| formula | symmetry | case | experimental value | method | remark | highest phonon wavenumber at q = 0 (without LO–TO splitting) [cm^-1] |
|---|---|---|---|---|---|---|
| CoSnO2 | P63/mmc | - | - | HSE06 | without LO-TO splitting | 615 |
| Cu1 Li1 Na1 P1 S4 | I-4, tetragonal | (001) in-plane biaxial strain of +0.8% | - | r²SCAN | without LO-TO splitting | 522 |
| Y2Se2Te | P-3m1 | - | - | r²SCAN | without LO-TO splitting | 199 |
| K5 P2 Rb1 | P3m1, trigonal | (0001) in-plane biaxial strain of +0.75% | - | PET-OMat-S+D3(BJ) (machine-learned potential) | without LO-TO splitting | 173 |
| L12 TiRh3 | - | uniaxial strain ∥ [111]: +3%, transverse dimensions constant | - | HSE03 | without LO-TO splitting | 235 |
| Mg3 N3 Ta1 | Cmcm, orthorhombic | (100) in-plane biaxial strain of +1% | - | r²SCAN | without LO-TO splitting | 863 |
| Au3 Cd1 Y4 | P4/mmm, tetragonal | - | - | r²SCAN | without LO-TO splitting | 175 |
| Sc3 Si1 Te2 | Immm, orthorhombic | - | - | PBEsol | without LO-TO splitting | 340 |
| Zn5STe4 | I-4 | - | - | SG4 | without LO-TO splitting | 290 |
| Ga2 S1 Se1 | R3m, rhombohedral | +1% uniaxial strain parallel to [1-100] | unstrained GaSe0.5S0.5 (alloy, layered hexagonal, P63/mmc): highest zone-centre phonon = 340 cm⁻¹ (Raman spectroscopy) | r²SCAN+D3(BJ) | without LO-TO splitting | 346 |
| La2 Li1 O6 Ru1 | C2/m, monoclinic | - | - | HSE06 | not the ground state; without LO-TO splitting | 726 |
| Co2 Mo1 W3 | Fmm2, orthorhombic | - | - | PBEsol | without LO-TO splitting | 354 |
| C1 Ni1 Rh2 Zn1 | P4/mmm, tetragonal | - | - | LDA | without LO-TO splitting | 666 |
| Ge1 Lu3 Se2 | Immm, orthorhombic | - | - | HSE06 | without LO-TO splitting | 212 |
| Cl3 H1 Rb4 | Cmmm, orthorhombic | - | - | r²SCAN | without LO-TO splitting | 480 |
| CaNiAg | Imma | - | - | PBEsol | without LO-TO splitting | 233 |
| Al6 Co4 Nb1 Ta1 | I4/mmm, tetragonal | (100) in-plane biaxial strain of -0.5% | - | PET-OMAD-S (machine-learned potential) | without LO-TO splitting | 394 |
| Be3 Hg2 S3 Te2 | R3m, rhombohedral | - | - | PBEsol | without LO-TO splitting | 609 |
| ferroelectric orthorhombic ZrO2 | - | [001]–[010] shear strain: +1.2% | unstrained ZrO2 (monoclinic, P21/c): highest zone-centre phonon = 757 cm⁻¹ (highest Raman-active mode, Raman spectroscopy) | PBEsol | without LO-TO splitting | 711 |
| Cd4 S6 Se1 Zn3 | R3m, rhombohedral | (0001) in-plane biaxial strain of -1% | - | PBEsol | without LO-TO splitting | 335 |
| Nb1 Ta4 Ti1 | F-43m, cubic | using the TiNbCr4 cell parameters | - | MACE-MPA-0 (machine-learned potential) | without LO-TO splitting | 386 |
| La2 Pt1 S1 | R-3m, rhombohedral | using the La2PtSe cell parameters | - | PBEsol | without LO-TO splitting | 191 |
| PtHgF6 | R-3 | - | - | PET-OMat-S (machine-learned potential) | without LO-TO splitting | 559 |
| S1 Sn1 Te1 | P63mc, hexagonal | uniaxial strain ∥ [1-100]: +2%, transverse dimensions constant | - | rVV10 | without LO-TO splitting | 242 |